DFT results

LaCdIn in P63mc; PET-MAD-S 1.6 (machine-learned potential); E_f: -0.60 eV/atom
Ti2NiZn5 in I4/mmm; r2SCAN-L; electronic DOS in a window of about ±0.2 eV centered on the Fermi energy: 0.693 states/eV per atom
Li4Ba2SrCaP4 in C2/m, #12; DFT (PBEsol); average volume per atom: 22.4 Å³ per atom
PtPd2Cu9 in I4/mmm, #139, I4/mmm atomic arrangement with 56% mixed pairs; MACE-MPA-0 (machine-learned potential); ΔE relative to the P4/mmm configuration: -1.810 meV atom⁻¹
CoPd4Ni2Cu in P4mm, #99, (001) biaxial strain, ε∥ = +2%, ε⊥ = 0; SevenNet-0 (machine-learned potential); strain energy: 10.68 meV atom⁻¹; direction-averaged in-plane stress σip (positive for tension): 6.112 GPa
YCo in Cmcm, #63; PBEsol+DMFT; max. long-lived d moment (PM state): 0.224 μB; maximum short-time (τ = 0) d-shell moment: 1.445 μB; m*/m_band: 1.396
Hf2CuAs4 in P-4m2, #115; WC (remark: doubtful: it includes the strain energy of another functional's geometry); E_f: -0.63 eV/atom
Mo2Co in I4/mcm, #140, uniaxial strain ∥ [110]: -1.5%; HSEsol; electronic DOS in a window of about ±0.2 eV centered on the Fermi energy: 0.744 states/eV per atom
LaCu3O4 in Pm-3n, #223; DFT (PBEsol); bulk modulus B0: 168 GPa
In4Al2N5As in P3m1, #156; vdW-DF3-opt2; E_f: -0.37 eV/atom
Ag3AsO3 in R3c, +0.75% biaxial strain in the (0001) plane; DFT (r2SCAN); ε⊥ (normal to the (0001) plane): -0.846 %
NaLi3ZrSe2S2 in Cmm2, #35; DFT (LDA); calculated VBM–CBM gap: 2.81 eV
Zr4Ga3Al in Pmm2, #25; PET-OMat-S (machine-learned potential); E_f: -0.58 eV/atom
Pt2Si in I4/mmm, #139, uniaxial strain ∥ [110]: +2%; DFT (r2SCAN); average volume per atom: 15.6 Å³ per atom; vs lab value: unstrained Pt2Si (I4/mmm): volume = 15.49 Å³/atom (diffraction)
Pt7Al in Fm-3m, #225, pressure: 6 GPa; r2SCAN+SOC (remark: doubtful); electronic DOS in a window of about ±0.2 eV centered on the Fermi energy: 0.916 states/eV per atom
Mn3P in I-4, #82; BEEF-vdW (remark: doubtful); magnetic moment per atom: 0.23 Bohr magnetons per atom
MoCo in Pm-3m, #221, keeping the TiCo lattice; SevenNet-0 (machine-learned potential); C11: 63.09 GPa; C12: 261.8 GPa; C44: -20.38 GPa
IrGe in P63/mmc; DFT (r2SCAN); D_calc: 13.60 g cm⁻³; mean nearest-neighbor separation: 2.533 Å; a-axis lattice constant: 3.687 Å; unit-cell edge length c: 5.491 Å; minimum Ir–neighbor distance d_min: 2.533 Å
URhAl in P-62m, #189, uniaxial strain ∥ [0001]: +1.5%; TM; calculated VBM–CBM gap: 0.00 eV; vs lab value: unstrained URhAl (P-62m): band gap = 0 eV (a metal, no gap)
VCdBr4 in C2/m, #12, moments aligned ↑↑↓; HSE06+D3(BJ); magnetic moment per atom: 0.17 Bohr magnetons per atom
CaPbSn2O6 in Pmm2, at 6 GPa; HSE06@PBE; calculated smallest valence-to-conduction band gap at the same k-point: 4.588 eV
TaMoRuIr5 in Pmm2, #25; DFT (PBEsol); average volume per atom: 14.4 Å³ per atom
SrSO in Imm2, #44; DFT (r2SCAN); calculated smallest valence-to-conduction band gap at the same k-point: 2.116 eV
Hf6Sb2As in P-62m, #189; PET-OMat-S (machine-learned potential); average volume per atom: 21.1 Å³ per atom
In2Al3As3Sb2 in Imm2, #44, (001) biaxial strain, ε = +1%; PET-OMat-S (machine-learned potential); average volume per atom: 28.6 Å³ per atom
Ba2I3Br in P-3m1, #164; SCAN0; calculated smallest valence-to-conduction band gap at the same k-point: 4.660 eV
CaAu4In2Sn in R-3m, #166; HSE03; calculated VBM–CBM gap: 0.00 eV
Nb2V6SiGe3 in C2, #5; DFT (PBEsol); mean bond length between the Nb site and its 15 nearest neighbours: 2.914 Å
PtIrNi2Al4 in Amm2, #38; MACE-MPA-0 (machine-learned potential); Hill shear modulus: 56.34 GPa; VRH Young's modulus: 154.0 GPa; Hill-averaged Poisson ratio: 0.366; longitudinal sound velocity vl (polycrystalline): 5.261 km s⁻¹; isotropic aggregate VS: 2.415 km s⁻¹; Debye temperature (elastic): 343.1 K
SrPbPI in Pmm2, #25; rVV10 (remark: without LO-TO splitting); ω_max(Γ): 262 cm^-1
AlSeF in P-1, #2, keeping the AlTeF lattice; DD-RSH-CAM; calculated VBM–CBM gap: 4.74 eV
Cr5Ir in P4/mmm, #123, (100) biaxial strain, ε = -2%; GAM (remark: doubtful); electronic DOS in a window of about ±0.2 eV centered on the Fermi energy: 0.923 states/eV per atom; spin polarisation in the vicinity of the Fermi level: 77.00 %; maximum site-projected spin moment: 2.430 μB